DFT results

At the r2SCAN+rVV10 level, Zr2Ir (#140) shows a shear modulus of 34 GPa and an elastic modulus (E) of 95 GPa.
At the DFT (r2SCAN) level, SrV2O5 (#59) (start: r²SCAN) shows an Eg (r2SCAN starting point of G0W0) of 1.18 eV.
At the DFT (r2SCAN) level, MnGe2Se4 (#40) shows a largest atomic magnetic moment of 4.27 Bohr magnetons, a magnetization of 0.00 T and an energy advantage of parallel spin alignment over the best alternative arrangement of -27 meV per magnetic atom.
According to DFT (r2SCAN), CoRuO4 (Cmmm) has a largest atomic magnetic moment of 0.36 Bohr magnetons, a magnetization of 0.00 T, an absolute spin polarisation at the Fermi level of 0.00 % and an energy advantage of parallel spin alignment over the best alternative arrangement of -14 meV per magnetic atom.
At the DFT (r2SCAN) level, Li24CrNb7O32 (#8) shows a ρ_calc of 3.92 g/cm³, a decomposition energy (negative if stable) of 12 meV atom⁻¹ and a cohesion energy of 5.33 eV atom⁻¹.
According to r2SCANh, HfGe7Si16S48 (#5) has a calculated band-gap energy (incl. SOC) of 2.74 eV, a ρ_calc of 2.68 g/cm³ and a decomposition energy (negative if stable) of 83 meV atom⁻¹.
According to the study of a defect (r2SCAN+rVV10, against HSE06's band edges), O in an interstitial position in Cu2HgSiTe2Se2 (#5) has a ΔEf of the defect at midgap under optimal growth conditions for its formation of 2.43 eV and a formation energy of the interstitial with the Fermi level at midgap, referenced to the pure element of -1.99 eV.
According to r2SCAN+rVV10, Na2Ni(C3H2O3N3)4·6H2O (P-1) has a compression modulus of 34 GPa.
According to hybrid DFT (HSE06), LiGe2N3 (#36) has a calculated min. direct gap of 4.43 eV and a ρ_calc of 4.87 g/cm³. Measurements on it find a band gap of 4.16 eV.
At the DFT (r2SCAN) level, the MgMnTi2O6(10-14) surface (#146) shows a surface energy per unit area of 1.07 J m-2.
According to DFT (r2SCAN), the Sn4Te3S(10-1) surface (#13) has a r²SCAN adsorption energy of O of 0.93 eV.
At the DD-RSH-CAM with spin-orbit coupling level, GeSi2O6 (#15) shows a calculated Eg of 9.83 eV.
According to derived from HSE06, and from the study of self-trapping (r2SCAN, with the carrier's self-interaction removed), with any spin-orbit correction, HfTiO4 (#113) has a calculated electron polaron level relative to the valence band maximum, with any spin-orbit correction to Eg of 2.54 eV.
According to DFT (r2SCAN), the Sc3Ir4Ga8(111) surface (#225) has a surface energy per unit area of 1.43 J m-2.
According to the study of a defect (r2SCAN+rVV10, against HSE06's band edges), F in an interstitial position in AgIn2AsS2 (#119) has a ΔEf of the defect at midgap under optimal growth conditions for its formation of 1.09 eV and a formation energy of the interstitial with the Fermi level at midgap, referenced to the pure element of -2.46 eV.
According to r2SCAN+rVV10, the (001) surface of Hf3ZrN (P2/m) has a surface energy per unit area of 2.41 J m-2.
According to r2SCAN+rVV10, Ba2Ni2Ga (#164) has a ⟨γ⟩_Wulff of 0.52 J m-2, a Wulff area fraction of the main facet family of 40 %, a flatness of the equilibrium crystal habit of 1.9, a crystal elongation from the Wulff construction of 1, a sphericity of the equilibrium crystal shape of 0.86 and an E_f of a 5 nm nanoparticle of -0.115 eV atom⁻¹.
According to r2SCAN+rVV10, TlZnScS3 (#63) (elements: metals) has a ΔE for the lowest-energy site swap of two unlike atoms of 1.79 eV.
According to DFT (r2SCAN), Sc3Fe8Al (#160) has a compression modulus of 117 GPa.
At the r2SCAN, from the Fermi surface level, RhCuBe2 (#123) shows a directionally averaged Drude plasma energy of 6.69 eV.
According to evGW0 from r2SCAN, layered hexagonal MgMoN2 has a smallest direct gap from eigenvalue self-consistent GW0 of 2.31 eV.
According to r2SCAN+rVV10, BaCuSeF (#129) (remark: no self-trapped carrier was found) has a self-trapping energy of the hole polaron of 0.00 eV.
At the DFT (PBEsol) level, MoTe (P63/m) shows a ρ_calc of 7.04 g/cm³, a decomposition energy (negative if stable) of 18 meV atom⁻¹ and a density of states at the Fermi energy of 0.47 per eV per atom.
According to r2SCAN+U+rVV10, Ni7TiO16 (P-3m1) has a compression modulus of 81 GPa.
According to r2SCAN+rVV10, SiTeS (#2) has a ρ_calc of 3.48 g/cm³ and a cohesion energy of 3.84 eV atom⁻¹.
According to r2SCAN+rVV10, B in an interstitial position in CdZn3Te4 (#215) has a ΔV on adding one B atom of 9.9 Å^3 and a change in the cell's net magnetic moment due to a single boron interstitial of 1 Bohr magnetons.
According to vdW-DF-cx, GeMoO2 (#166) has a mean atomic volume of 11.8 Å^3/atom.
At the r2SCAN+U level, K2NiF4-type Ca2SiO4 shows a total magnetic moment per atom of 0.00 μB/atom.
According to DFT (r2SCAN), the ZrW2O8(001) surface (#15) has a surface energy per unit area of 0.66 J m-2.
At the the study of doping limits (r2SCAN, against HSE06's band edges) level, CaCuVO4 (#63) shows an n-type doping limit below the CBM of 1.52 eV.
According to DFT (r2SCAN), LaUO4 (#141) has a mean atomic volume of 13.8 Å^3/atom.
At the DFT (r2SCAN) level, the (10-12) surface of Zr2MnFe3 (P63/mmc) shows an E_vac − EF of 3.48 eV.